Simulation summary

1. AgCu4 in P42/m: PBEsol ΔEf 0.07 eV per atom
2. TaSn4S6Se4 in P3m1: HSE06 DOS within ~0.4 eV of EF 0.123 states/eV per atom
3. Fe6GeO8 in Fm-3m, at 6 GPa: PBEsol V/N 11.4 A^3/atom
4. tellurium in P3121, shear strain of +3.6% between the [11-20] and [1-100] directions: HSE06 calculated lowest direct bandgap 0.985 eV, E(ε) − E(0) 1.000 meV per atom, shear stress σs 0.234 GPa; vs experiment: unstrained Te (P3121): band gap = 0.33 eV
5. SbNS2Cl6 in Immm, pressure: 2 GPa: HSE06+D3 calculated E_gap 2.61 eV
6. Ba2CoAuN in P4/mmm: MS0 DOS within ~0.2 eV of EF 0.444 states/eV per atom
7. CrRuPd6 in P4/mmm: PBEsol (remark: doubtful) net spin moment 0.66 μB/atom
8. double perovskite Ba2MgUO6, +1% (111) biaxial strain: PET-OMat-S+D3(BJ) (machine-learned potential) V/N 15.1 A^3/atom
9. HfAl2F8 in C2/m, +1% biaxial strain in the (010) plane: GW (G0W0 from HSE06) calculated E_gap 6.63 eV
10. Ge3S2Te4 in P3m1, pressure: 1 GPa: r2SCAN+rVV10 DOS within ~0.2 eV of EF 0.604 states/eV per atom
11. ZrPdGe in P63mc: HISS+SOC DOS within ~0.2 eV of EF 0.216 states/eV per atom, relative energy E_rel (reference: Pnma structure) 90.45 meV per atom
12. Mg2BeCd2HgS6 in Pm: PET-OMat-S (machine-learned potential) K0 57 GPa
13. ZnLuAlSe4 in I-4, pressure: 4 GPa: r2SCAN lowest photon energy hν with α ≥ 10 μm⁻¹ 3.001 eV, optical reflectivity at a wavelength of 589 nm 26.99 %, optical constant n at 589 nm 3.162, k (589 nm) 0.000, optical constant n at 193 nm 2.196, k (193 nm) 2.262
14. WAu2Ni2 in C2/m: MACE-MPA-0 (machine-learned potential) K0 211 GPa
15. LaInOSe2 in P4/nmm: MACE-MPA-0 (machine-learned potential) ΔEf -1.87 eV per atom
16. BeZn3Te4 in I-42m: r2SCAN K0 52 GPa